Simulation summary

formula	symmetry	theory	compression modulus [GPa]	observed
LiNbO3-type MgTiO3	R3c	r2SCAN	176	MgTiO3 (R-3): bulk modulus = 161 GPa (single crystal, high-pressure single-crystal X-ray diffraction)